Computed values

compound	space group	case	method	volume [A^3/atom]	measured
zinc-blende SiGe	-	at 1 GPa	revTPSS	21.3	-
HfTi4C2N3	Imm2, orthorhombic	+2% biaxial strain in the (001) plane	PET-OMat-S (machine-learned potential)	10.6	-
Ag5HgSbO6	P-31c, trigonal	-1.2% biaxial strain in the (11-20) plane	DFT-PBE	14.9	-
NiAl	R-3m, rhombohedral	-	DFT (LDA)	11.9	NiAl (Pm-3m): volume 11.96 Å³/atom (diffraction)
GeZrO4	R-3m, rhombohedral	-	rSCAN	10.0	GeZrO4 (I41/a): volume 10.41 Å³/atom (diffraction)
ZnSnO3	C2/m, monoclinic	-3% uniaxial strain along [001]	PW91	12.6	-
Sr2HfTiO6	Fm-3m, cubic	+2.4% biaxial strain in the (001) plane	DFT-PBE	13.7	-
fcc Ca	-	-	DFT (LDA)	38.2	volume 43.63 Å³/atom (299 K, diffraction)
Ga5PAs2Sb2	R3m, rhombohedral	at 6 GPa	PET-OMAD-S (machine-learned potential)	22.4	-
Ba2TiPbO6	P4/mmm, tetragonal	-	vdW-DF-cx	14.3	-
InAl3As4	Pm	-	MACE-MPA-0 (machine-learned potential)	24.8	-
Sc2InAlO6	R3	R3 order with 54% unlike pairs	SevenNet-l3i5 (machine-learned potential)	11.4	-
Ga3AlP3As	R3m	+3% biaxial strain in the (0001) plane	DFT-PBEsol	21.8	-
KLiTa2O6	R3, rhombohedral	+3% uniaxial strain along [0001]	SevenNet-l3i5 (machine-learned potential)	13.1	-
Zn2TeS	P4/mmm, tetragonal	-	DFT (LDA)	19.1	-
cubic ReO3	-	started as Pm-3m	DFT (LDA)	13.2	volume 13.02 Å³/atom (diffraction)
Cs2PbSnCl6	P4/mmm, tetragonal	-	DFT-PBE	36.7	-
InGa3Se2S2	P3m1, trigonal	at 3 GPa	SevenNet-0+D3(BJ) (machine-learned potential)	22.6	-
TaSiC2	P63mc	-	DFT-PBE	12.4	-
InGaSbAs	R3m, rhombohedral	-	DFT-PBEsol	28.4	-
SnGeTe2	P2/m, monoclinic	P2/m order	SevenNet-l3i5 (machine-learned potential)	30.1	-
ZrHfO4	P-4m2, tetragonal	+3.6% uniaxial strain along [110]	DFT-PBE	11.7	-
Ni4GeSi3	R3, rhombohedral	-1% biaxial strain in the (0001) plane	DFT-r2SCAN	11.4	-
MgZn2SeTe2	P3m1, trigonal	-	DFT-PBE	28.9	-
fcc Co	-	-	DFT-PBEsol	10.4	volume 11.17 Å³/atom (diffraction)
MoW3	Fm-3m, cubic	-	RPBE	16.1	-
cubic perovskite PbHfO3	-	-	DFT-PBEsol	14.0	PbHfO3 (Pbam): volume 14.10 Å³/atom (100 K, diffraction)
Pb2CGe	P-4m2, tetragonal	-	SevenNet-l3i5 (machine-learned potential)	26.0	-
In3Te2S	I4/mmm, tetragonal	at 6 GPa	DFT-r2SCAN	25.3	-
ZrSe2	P-3m1, trigonal	-	CHGNet 0.3.0+D3(BJ) (machine-learned potential)	25.1	-
Hf3Ti3N4O6	Cm, monoclinic	-	SevenNet-l3i5+D3(BJ) (machine-learned potential)	12.7	-
Cs2VCl3Br3	R3m, rhombohedral	at 3 GPa	MACE-MPA-0 (machine-learned potential)	28.6	-